Calculated properties

AuGaSe2 [P4_2/m], +1% equibiaxial strain in (110)
functional: HSE
theoretical band gap: 3.3 eV

RbBa2SbO [P4/mmm]
functional: HSE
theoretical smallest direct gap: 0.718 eV

CuTiGe [I4/mmm]
functional: r²SCAN+SOC
volume: 14 Å³/atom

cubic tetranickel nitride, +1.2% equibiaxial strain in (001)
functional: r²SCAN
lowest optical phonon at the zone centre (negative if imaginary): 142.5 cm⁻¹

ordered Ge3.5Si2.5C [R3m]
functional: GGA-PBEsol
remark: without LO-TO splitting
top optical phonon: 621 cm-1

Ba2AlBiO6 [Fm-3m]
functional: rSCAN
volume: 13 Å³/atom

TaSiC2 [R3m]
functional: LAK
density of states within about 0.2 eV of the Fermi level: 0.352 states/eV per atom
mean Fermi velocity: 3.713 10⁵ m/s

Cs2TiF4Cl2 [C2/m], at 2 GPa
functional: vdW-DF-cx
theoretical smallest direct gap: 3.243 eV

ordered PbCdS0.5Se1.5 [R3m]
functional: SevenNet-l3i5 (machine-learned potential)
bulk modulus: 51 GPa

CaPd3ZnAl [P2/m], using the CaNi3ZnAl cell parameters
functional: r²SCAN+rVV10
density of states within about 0.2 eV of the Fermi level: 0.357 states/eV per atom

TiSi4C5 [I-4], +1.2% equibiaxial strain in (001)
functional: MS0
energy relative to the unstrained cell: 3.369 meV/atom
mean in-plane stress, positive in tension: 4.102 GPa

HgRhNiIn [F-43m], on the lattice of MgRhNiIn
functional: GGA-PBEsol
remark: without LO-TO splitting
top optical phonon: 206 cm-1

Nb3FeRh2 [P4/mmm]
functional: GGA-PBEsol
density: 10.09 g/cm³
mean distance to the nearest neighbour: 2.690 Å
lattice constant a: 2.851 Å
lattice constant c: 10.94 Å
mean distance from the Nb site to its first shell of neighbours: 2.842 Å

ScY4N5 [I4/m], using the ScIn4N5 cell parameters
functional: mBJ
theoretical smallest direct gap: 1.107 eV

La2GaSe [R-3m]
functional: GGA-PBEsol
remark: doubtful
mean Fermi velocity: 3.709 10⁵ m/s

YCo3B2 [P6/mmm]
functional: r²SCAN
density: 7.457 g/cm³
mean distance to the nearest neighbour: 2.203 Å
lattice constant a: 4.999 Å
lattice constant c: 2.956 Å
mean distance from the Y site to its 20 nearest neighbours: 2.904 Å
measured: a = 5.031, c = 3.036 Å (polycrystal, powder XRD)

ordered Zn0.75Cd0.25S0.25Se0.75 [R3m]
functional: SevenNet-l3i5 (machine-learned potential)
lowest optical phonon at the zone centre (negative if imaginary): -46.61 cm⁻¹

copper, +2% strain along the [110] axis, no transverse cell relaxation
functional: r²SCAN+D3(BJ)
density of states within about 0.2 eV of the Fermi level: 0.285 states/eV per atom
mean Fermi velocity: 11.41 10⁵ m/s
Drude plasma energy (mean over directions): 9.255 eV
resistivity times mean free path, ρλ (mean over directions): 6.585 10⁻¹⁶ Ω m²
energy relative to the unstrained cell: 3.699 meV/atom
uniaxial stress, positive in tension: 5.191 GPa
measured: unstrained Cu (Fm-3m): plasma energy 9.3 eV (bulk)

SrAuSn2Si [I4mm]
functional: PET-OMat-S (machine-learned potential)
energy of formation: -0.4 eV/atom

Ta3VW4 [Cmmm]
functional: PET-MAD-S 1.6 (machine-learned potential)
lowest optical phonon at the zone centre (negative if imaginary): 112.0 cm⁻¹

A15 tungsten, +0.75% equibiaxial strain in (001)
functional: r²SCAN
lowest optical phonon at the zone centre (negative if imaginary): 97.56 cm⁻¹

VCr3 [Immm]
functional: revTPSS
density of states within about 0.2 eV of the Fermi level: 0.541 states/eV per atom
mean Fermi velocity: 5.277 10⁵ m/s

TaV2MoO6 [R3], at 5 GPa
functional: GGA-PBEsol
remark: doubtful: it relaxed to a cell whose proportions differ from the given one's by over 8%
largest spin moment on one atom: 1.473 μB

scheelite LuNbO4 [I41/a]
functional: HSE
theoretical band gap: 5.4 eV

ordered SnS1.5Te0.5 [Pm], using the W2S3Te cell parameters
functional: r²SCAN+rVV10
density of states within about 0.2 eV of the Fermi level: 0.333 states/eV per atom

cubic antiperovskite Li3SeF
functional: DD-RSH-CAM
theoretical band gap: 5.9 eV

Ti4CoAg [P4/mmm]
functional: WC
remark: doubtful: it includes the strain energy of another functional's geometry
energy of formation: -0.2 eV/atom

Rh4Ni [C2/m]
functional: v2-sregTM
net moment: 0.2 μB/atom

B2 cobalt aluminide [Pm-3m], +1% equibiaxial strain in (111)
functional: GGA-PBEsol
volume: 11 Å³/atom

TiPt4Al [Cmmm], +3% (001) biaxial strain, out-of-plane dimension fixed
functional: GGA-PBEsol
lowest optical phonon at the zone centre (negative if imaginary): 45.66 cm⁻¹

PbCaS2 [R-3m]
functional: r²SCAN+rVV10+SOC
mean electron mass: 0.30 m_e

CuAl4 [R-3m]
functional: r²SCAN
density of states within about 0.2 eV of the Fermi level: 0.356 states/eV per atom